Calculated properties

We ran PBE+D3 on tetragonal GaAlP₂ (space group P4̄m2) (remark: without LO-TO splitting) and found that its highest optical phonon frequency at Γ is 433 cm⁻¹. We ran PBEsol+D3(BJ) on tetragonal AlB₂N₃ (space group I4̄m2) ((100) plane strained biaxially by -1%) and found that its conduction-band effective mass is 0.42 mₑ. We ran PET-OMat-S (machine-learned potential) on ScInN2 (space group R3m) and found that its Hill shear modulus is 47.65 GPa, its Young's modulus E in the Hill approximation is 127.1 GPa, its C11 is 211.7 GPa, its C12 is 97.02 GPa, its C13 is 78.26 GPa and its C33 is 214.3 GPa. When B2 MgAg (space group Pm3̄m) is calculated with LDA, the density of states within about 0.4 eV of the Fermi energy is 0.276 states/eV per atom. We ran PBEsol on ZnCS3 (space group R-3c) and found that its computed lowest direct bandgap is 0.998 eV. When AlB2-type YB₂ (space group P6/mmm) is calculated with PBEsol, the ρ is 5.171 g/cm^3, the ⟨dNN⟩ is 2.156 Å, the lattice constant a is 3.275 Å, the cell parameter along the c axis is 3.822 Å and the ⟨d⟩ from the Y site to its 12 NNs is 2.688 Å. As measured, it has a density of 5.07 g/cm³ (AlB2 type, calculated from lattice constants, X-ray density) and a = 3.298 Å (AlB2 type). When CuAu-ordered Ga₂PAs ((001) plane strained biaxially by -3%) is calculated with PBE+D3 (remark: doubtful), the V/N is 20.9 A^3/atom. We ran PET-OMAD-S (machine-learned potential) on HfPtSi (space group Pnma) and found that its V/N is 15.8 A^3/atom. As measured, HfPtSi (Pnma) has a volume of 15.91 Å³/atom (diffraction). We ran HSE06 on alpha-GeTe (space group R3m) ((0001) plane strained biaxially by -1%) and found that its computed lowest direct bandgap is 0.714 eV. We ran PBEsol on hexagonal Na₃P (space group P6₃/mmc) (remark: without LO-TO splitting) and found that its highest optical phonon frequency at Γ is 237 cm⁻¹. When LiGaSi (space group F-43m) is calculated with r²SCAN, the computed lowest direct bandgap is 1.473 eV. When rhombohedral PbSnS₂ (space group R3̄m) is calculated with PET-OMAD-S (machine-learned potential), the Hill shear modulus is 25.76 GPa, the Young's modulus E in the Hill approximation is 66.74 GPa, the C11 is 88.45 GPa, the C12 is 28.31 GPa, the C13 is 46.28 GPa and the C33 is 71.06 GPa. We ran r2SCAN+SOC on Ru2CuAl (space group Fm-3m) (remark: doubtful: it includes the strain energy of another functional's geometry) and found that its formation enthalpy is -0.10 eV atom⁻¹. We ran PBEsol on c-BN and found that its conduction-band effective mass is 0.38 mₑ. We ran PET-OMAD-S (machine-learned potential) on cubic B₄Sb₃P (space group P4̄3m) and found that its polycrystalline longitudinal sound velocity is 6.091 km s⁻¹, its polycrystalline shear wave velocity is 3.561 km s⁻¹ and its Debye temperature ΘD from the average sound velocity is 466.6 K. We ran PBE+SOC on zinc-blende GaSb (space group F-43m) (+2% biaxial strain in the (001) plane) and found that its strain energy is 5.161 meV atom⁻¹ and its mean in-plane stress (negative in compression) is 1.407 GPa.